DFT results

Crystal; Space group; System; expt.; Method; Remark; Result
ZrSiC2; No. 160; +1.5% uniaxial deformation along [0001]; -; DFT-PBEsol; doubtful; static k value 21.3
TaWSe4; No. 12; +3% [001] uniaxial strain, lateral dimensions fixed; -; optB88-vdW; doubtful; electronic DOS in a window of about ±0.4 eV centered on the Fermi energy 0.458 states/eV per atom
B2 RuAl; Pm-3m; at 6 GPa; -; SCAN; -; "electronic DOS in a window of about ±0.2 eV centered on the Fermi energy 0.709 states/eV per atom; mean carrier speed at the Fermi energy 6.188 10⁵ m/s"
SiSe2; Pa-3; -; -; r²SCAN+D3(BJ); -; "electronic DOS in a window of about ±0.4 eV centered on the Fermi energy 0.330 states/eV per atom; relative energy E_rel (reference: Ibam structure) 477.6 meV per atom"
Pb2TiSnO6; I4/m; -; -; DFT-PBEsol; doubtful; hole effective mass (harmonic mean over directions) 0.901 m_0
chalcopyrite CuGaSe2; -; at 2 GPa; CuGaSe2 (I-42d) at ambient pressure: volume 21.76 Å³/atom (293 K, diffraction); DFT-r2SCAN; -; cell volume per atom 21.2 A^3/atom
InAlN2; Pna21; -; -; PET-OMat-S (machine-learned potential); -; cell volume per atom 13.1 A^3/atom
Cs3AlF6; Fm-3m; -; -; DFT-HSE06; -; calculated direct gap Eg,dir 8.289 eV